DFT results

r2SCAN+D4 predicts that (PCl3)(BrCl) (Cm) has a V/N of 30 Å3/atom.

r2SCAN meta-GGA gives ScVRe (No. 74) (spin-unpolarized) a V/N of 17 Å3/atom.

r2SCAN meta-GGA gives Ra2FeTiO6 (No. 166) a V/N of 14 Å3/atom.

r2SCAN meta-GGA predicts that Mn4Te3Se (I-42m) has a V/N of 30 Å3/atom.

r2SCAN meta-GGA gives MnFeCo (No. 62) a V/N of 12 Å3/atom.

r2SCAN meta-GGA gives Li2Cu5S5 (P3m1) a V/N of 16 Å3/atom.

r2SCAN+U gives Cs3Cr2F12 (No. 160) a V/N of 20 Å3/atom.

Experimentally, AgMnO4 (P21/c) has a volume of 13.95 Å³/atom (diffraction). r2SCAN meta-GGA predicts that AgMnO4 (No. 63) has a V/N of 14 Å3/atom.

r2SCAN meta-GGA gives ZrMn6Ga2Ge4 (No. 191) a V/N of 14 Å3/atom.

r2SCAN meta-GGA predicts that NaCaScF6 (No. 174) has a V/N of 11 Å3/atom.

r2SCAN meta-GGA predicts that NaTaSe2 (No. 194) has a V/N of 20 Å3/atom.

HSE06+D3 predicts that SrPbI2F2 (No. 129) has a V/N of 25 Å3/atom.